Calculated properties

r2SCAN+U run on KFeO2 (R-3m) finished: formation energy = -1.67 eV/atom [measured: KFeO2 (Pbca): formation enthalpy = -691 kJ/mol (298 K, thermochemical tables)]